Computed values

1. TiO(SO₄) (titanium(IV) oxysulfate) [No. 85]: r2SCAN+U+rVV10 V/N 11.0 Å³/atom; vs experiment: TiO(SO4) (Pnma): volume 12.95 Å³/atom (298 K, diffraction)
2. AgPt₂B [No. 194]: r2SCAN V/N 13.9 Å³/atom
3. MnP-type ruthenium monophosphide: r2SCAN density 8.13 g/cm3, energy above the lowest-energy combination of other phases -25 meV per atom, atomization energy per atom 5.47 eV atom⁻¹, electronic density of states at the Fermi level N(EF) 0.19 per eV per atom; vs experiment: density 8.194 g/cm³ (x-ray)
4. HgF₂·H₂O [No. 11]: r2SCAN+rVV10 enthalpy of formation -1.34 eV atom⁻¹
5. AgInS₂ (silver indium disulfide) [No. 166]: r2SCAN bulk modulus K 77 GPa; vs experiment: AgInS2 (chalcopyrite, I-42d): bulk modulus 54.1 GPa
6. InMg₅Sb₄ [No. 10], Hᵢ center: r2SCAN (remark: in a cell of 20 atoms) binding energy Eb of one inserted H atom -0.72 eV, volume occupied by a single inserted H atom 14.5 Å^3
7. Ga₃In₁₃Sb₂₂ [No. 156], NSP calculation: r2SCAN+rVV10 enthalpy of formation -0.13 eV atom⁻¹
8. PdGe₄O₄(331) surface [No. 216]: r2SCAN+rVV10 surface formation energy 0.35 J/m²
9. CoY₂La [No. 62]: r2SCAN V/N 27.2 Å³/atom
10. Ac₃O₄(011̄6) surface [No. 164]: PBEsol surface formation energy 0.65 J/m²
11. TiAg₂S₃ [No. 64], Cl_S center: a hydrogen-like model (on r2SCAN+rVV10's band mass) (remark: a hydrogen-like estimate) dopant donor level below the CBM 0.01 eV, depth of the defect's deepest level from the nearer band edge 0.01 eV
12. SnHf₃O₈ [No. 3]: r2SCAN density 8.90 g/cm3, energy above the lowest-energy combination of other phases 34 meV per atom, atomization energy per atom 7.04 eV atom⁻¹
13. In₃Ni(001) surface [No. 139]: RPBE (remark: relaxed again to a volume 8% larger than its try's) H adsorption energy (RPBE) 0.41 eV
14. Ti₈ScO₆(0001) surface [No. 164]: r2SCAN surface formation energy 1.31 J/m²
15. GaB4As5 [C2]: r2SCAN+rVV10 bulk modulus K 124 GPa
16. Hf₃MgLiN₄ [No. 160]: r2SCAN shear modulus G 132 GPa, Young's modulus (Y) 325 GPa
17. NiPdGe [P63/mmc]: PBEsol density 10.12 g/cm3, energy above the lowest-energy combination of other phases 115 meV per atom, electronic density of states at the Fermi level N(EF) 0.62 per eV per atom; vs experiment: NiPdGe (PbFCl type, P4/nmm): density 9.74 g/cm³ (X-ray density, X-ray diffraction)
18. Nb₃AlO₆(0001) surface [No. 182]: r2SCAN work function Φ 4.91 eV
19. Mg₂Na₂OS₂ [No. 139]: r2SCAN+rVV10 shear modulus G 42 GPa, Young's modulus (Y) 103 GPa
20. Ba2LaW2N6 [I4/mmm]: r2SCAN enthalpy of formation -1.15 eV atom⁻¹
21. BeMgC(001) surface [No. 129]: r2SCAN+rVV10 surface formation energy 1.14 J/m²
22. In₂Zr(001) surface [No. 141], sites: 1: RPA, on RPBE's structures RPA adsorption energy of H 0.10 eV, RPA adsorption energy of N -0.72 eV, RPA adsorption energy difference ΔE_H* − ΔE_N* 0.82 eV
23. Ta₂Tl₃K₈O₆F₉ [No. 107]: HSE06 computed band gap 2.94 eV
24. Mo₉O₂₃F₈ [No. 1]: r2SCAN+U+rVV10 shear modulus G 23 GPa, Young's modulus (Y) 53 GPa
25. TaZr₃C₄(101) surface [No. 12]: r2SCAN surface formation energy 1.64 J/m²
26. Ni₃Co₂P₃ [No. 55]: r2SCAN density 7.10 g/cm3, energy above the lowest-energy combination of other phases 145 meV per atom, atomization energy per atom 4.57 eV atom⁻¹, electronic density of states at the Fermi level N(EF) 0.60 per eV per atom
27. KNbTeO6 [P312]: r2SCAN magnetic moment per atom 0.00 μ_B/atom
28. Mg2WMo5S8 [P1]: r2SCAN+rVV10 bulk modulus K 99 GPa
29. Nowotny–Juza lithium zinc phosphide: NEVPT2 ligand-field excitation energy to the ⁴T_1(F) state of cobalt(II) 0.83 eV, d–d excitation energy to the ⁴T_1(P) state of Co(II) 2.30 eV
30. Ir₈Fe₄Li₃Si(221) surface [No. 221]: r2SCAN surface formation energy 2.54 J/m²
31. V₇HfGd₇SiO₃₂(210) surface [No. 42]: r2SCAN surface formation energy 0.89 J/m²
32. Cd₄GeSi₃SbAs₇ [No. 1]: HSE06 computed band gap 1.06 eV